DFT results

In the lab, unstrained CuAlTe2 (I-42d) shows a band gap of 2.06 eV. According to HSE06, CuAlTe2 in I-42d (under biaxial strain of -2.4% in the (001) plane, other dimensions fixed) has a computed bandgap of 2.3 eV.

In experiments on unstrained ZnGa2GeN4 (alloy, P63mc), the band gap is 3.02 eV. At the LDA level, ZnGa2GeN4 in Pm (lattice parameters set to ZnAl2GeN4 values) shows a computed bandgap of 1.4 eV.

At the TPSSh level, ScRhTe in F-43m (+2.25% biaxial strain in the (001) plane, other dimensions held) shows a computed bandgap of 0.7 eV.

At the r²SCAN+rVV10 level, Sc4TiVPt6 in C2/m shows a computed bandgap of 0.0 eV.

In the lab, unstrained Cu2CdSnSe4 (tetragonal, I-42m) shows a band gap of 0.96 eV. According to HSE06, stannite-type Cu2CdSnSe4 (+1.5% [001] uniaxial strain) has a computed bandgap of 0.7 eV.

At the rSCAN level, K2AuH in R-3m shows a computed bandgap of 2.4 eV.

According to WC, CuHf2As3 in P-4m2 has a computed bandgap of 0.0 eV.

When GeSe2 (amorphous) is measured, the optical gap is 2.2 eV (optical absorption). According to HSE12s, GeSe2 in R-3m has a computed bandgap of 0.0 eV.

At the r²SCAN+rVV10 level, Ir2Cu2Ni in R-3m shows a computed bandgap of 0.0 eV.

At the HSE06 level, cubic double perovskite Sr2AlTaO6 shows a computed bandgap of 5.1 eV.

As measured, PbBr2 (Pnma) at ambient pressure has an optical gap of 3.97 eV (8 K, polarized reflectance). At the HSE06 level, cotunnite-type PbBr2 (external pressure of 6 GPa) shows a computed bandgap of 3.9 eV.

According to GW (G₀W₀@HSE06), SnGeSTe in R3m (+1.6% (0001) biaxial strain) (remark: doubtful: the gap is so narrow that the bands may be crossed or inverted) has a computed bandgap of 0.1 eV.

At the HSE06 level, ordered Ba0.75Ca0.25S in Cmmm shows a computed bandgap of 3.1 eV.

At the LDA level, YSc3Ge4 in Cm shows a computed bandgap of 0.0 eV.

At the MS2 level, HfZnGa2 in P4/mmm (lattice parameters set to TiZnGa2 values) shows a computed bandgap of 0.0 eV.

According to HSE06+D3(BJ), Al4TeSeS2 in R3m has a computed bandgap of 1.0 eV.

Experiment gives CdSe (F-43m) a band gap of 1.7 eV (sphalerite, 300 K, direct). According to WC, zinc-blende CdSe has a computed bandgap of 0.4 eV.

At the r²SCAN+D3(BJ) level, AuCu2SiS4 in I-42m shows a computed bandgap of 0.0 eV.

According to HSE03, ScCo2Zr in Fm-3m has a computed bandgap of 0.0 eV.

At the PBEsol+DMFT level, NbGaN2 in P3m1 shows a computed bandgap of 0.0 eV.

At the PBEsol level, CrIrTe in Cmcm shows a computed bandgap of 0.0 eV.

When unstrained Bi2O3 (α, monoclinic, P21/c) is measured, the band gap is 2.8 eV. At the GW (G₀W₀@PBEsol) level, alpha-Bi2O3 (-0.8% (001) biaxial strain) shows a computed bandgap of 3.1 eV.

Experiment gives unstrained YN (Fm-3m) a band gap of 1.5 eV. According to HSE06, rock-salt YN (under biaxial strain of +1.5% in the (001) plane, other dimensions fixed) has a computed bandgap of 1.1 eV.

Experiment gives unstrained MgGeP2 (sphalerite, F-43m) a band gap of 2.0 eV. According to LDA, MgGeP2 in I-42d (+2% biaxial strain in the (100) plane) has a computed bandgap of 1.3 eV.